According to PET-MAD-S 1.6 (machine-learned potential), ordered AlAs0.25P0.75 (P-4m2, #115) has a lowest optical phonon at the zone centre (negative if imaginary) of 101.2 cm⁻¹, a mean lattice thermal conductivity at 300 K of 56.89 W/(m K), a lattice thermal conductivity across the c axis at 300 K of 65.09 W/(m K), a lattice thermal conductivity along the c axis at 300 K of 40.49 W/(m K) and a mean lattice thermal conductivity at 300 K with a single isotope of each element of 56.89 W/(m K).
According to WC, ordered Na0.25Li0.75F (Pm-3m, #221) (remark: doubtful: it includes the strain energy of another functional's geometry) has an energy of mixing from LiF and NaF in the Fm-3m structure of 71.72 meV/atom.
At the r²SCAN level, rutile RuO2 (uniaxially strained by +0.5% along [001]) shows a volume of 10.4 Å³/atom. When unstrained RuO2 (P42/mnm) is measured, the volume is 10.46 Å³/atom (diffraction).
According to GGA-PBEsol, VMoCSi (P3m1, #156) has an elastic constant C13 of 165.9 GPa, an elastic constant C33 of 471.7 GPa, an elastic constant C44 of 176.4 GPa, a Drude plasma energy (mean over directions) of 3.695 eV, a Drude plasma energy (in the basal plane) of 3.794 eV and a Drude plasma energy (along c) of 3.489 eV.
According to GGA-PBEsol, Pb2SSe (P3m1) (remark: without LO-TO splitting) has a highest zone-center phonon frequency of 158 cm-1.
At the DFT-LDA level, AlAs (uniaxially strained by +1.5% along [001]) (remark: without LO-TO splitting) shows a highest zone-center phonon frequency of 362 cm-1. Experimentally, unstrained AlAs (zinc blende, F-43m) has a highest zone-centre phonon of 363 cm⁻¹ (Raman).
At the GGA-PBEsol level, LiMgPdSb (F-43m, #216) shows a bulk modulus of 81 GPa.
At the SevenNet-l3i5 (machine-learned potential) level, HfWC2 (P-3m1, #164) shows a formation energy of -0.16 eV/atom.
According to r²SCAN, Zr2CN (P4/mmm) (1 + 1 superlattice) has a resistivity times mean free path, ρλ (along c) of 10.86 10⁻¹⁶ Ω m².
At the r2SCAN+D3(BJ)-ATM level, AgCu2Al (P-6m2, #187) shows a volume of 15.8 Å³/atom.
According to GGA-PBE, Ti2InC MAX phase ((0001)-plane biaxial strain: +2%, cell clamped out of plane) has a density of states within about 0.2 eV of the Fermi level of 0.313 states/eV per atom.
According to GGA-PBEsol, AlSb has a Poisson's ratio (Hill average) of 0.271, a Vickers hardness (empirical estimate) of 4.406 GPa, a longitudinal speed of sound in a polycrystal of 4.681 km/s, a transverse speed of sound in a polycrystal of 2.626 km/s and an elastic Debye temperature of 282.6 K. In the lab, it shows a Poisson's ratio of 0.33 (zincblende), a Knoop hardness of 4 GPa, a longitudinal speed of sound of 4.85 km/s (298 K), a transverse speed of sound of 2.84 km/s and a Debye temperature of 292 K.